At the GLLB-SC level, a freestanding sheet of 2H-Te$_2$W (3 layers thick) shows a theoretical bandgap of 1.4 eV. Experimentally, Te2W (1T' monolayer, Pmn21) has a band gap of 0.06 eV (monolayer, film, ARPES).
At the GGA-PBE level, a freestanding sheet of BiI$_6$Sb (remark: doubtful: it includes the strain energy of another functional's geometry) shows a mixing enthalpy ΔH$_{mix}$ with respect to BiI$_3$ and SbI$_3$ in the same 2D structure of 0.124 meV/atom.
According to r²SCAN, Au substituting for Ge in GeBi2Te4 in R3m (1 in 4) has a theoretical largest gap near E$_F$ of 0.416 eV and a theoretical occupied-unoccupied gap of 0.000 eV. In the lab, undoped GeBi2Te4 (trigonal, R-3m) shows a band gap of 0.19 eV.
At the GGA-PBEsol level, a (0001)-oriented film of Sb (with a thickness of about 15 Å) shows a N(E) within ~0.2 eV of E$_F$ of 0.122 states/eV per atom.
At the GGA-PBE level, V$_\text{Ru}^{×}$ in AlCuRu in F-43m (24-atom host supercell) shows a mean outward displacement of first-shell atoms from the defect site of -0.791 Å and a largest displacement magnitude among host-lattice atoms of 0.791 Å.
At the HSE06@PBE level, the (10-10) facet of Al$_5$GaN$_6$ in P31m (4.7-Å-thick slab) shows an electron affinity (EA) of 3.1 eV.
At the GGA-PBEsol level, a neutral Li interstitial in Ge2Si3C3Sn2 in Cm (30-atom cell, from the pure elements) shows a formation energy E$_f$ of 0.4 eV.
At the PBEsol0 level, Sn$_\text{Ti}^{×}$ in Ba$_2$O$_6$SnTi in Amm2 (40-atom host supercell) shows a theoretical largest gap near E$_F$ of 4.684 eV and a theoretical occupied-unoccupied gap of 4.684 eV.
According to DFT-LDA, As$_2$Mn$_3$ in C2/m has a net spin moment of 1.0 μ_B/atom. Measurements on it find a saturation moment per atom of 0.1938 μB (magnetometry).
According to r2SCAN+rVV10, a freestanding sheet of ordered MoS$_{1.5}$Se$_{0.5}$ in P2$_1$/m (2 layers thick) has an electron affinity (EA) of 4.5 eV.
According to r2SCAN+D3(BJ), the (11-20) facet of AlAs$_3$Ga$_2$ in P3m1 (8.0-Å-thick slab) (remark: doubtful: it includes the strain energy of another functional's geometry) has a γ$_{surf}$ of 0.9 J/m2.
At the HSE level, the (110) surface of chalcopyrite AgGaSe2 in I-42d (8.4 Å film) shows a theoretical bandgap of 2.4 eV. Experiment gives bulk AgGaSe2 (I-42d) a band gap of 1.8 eV.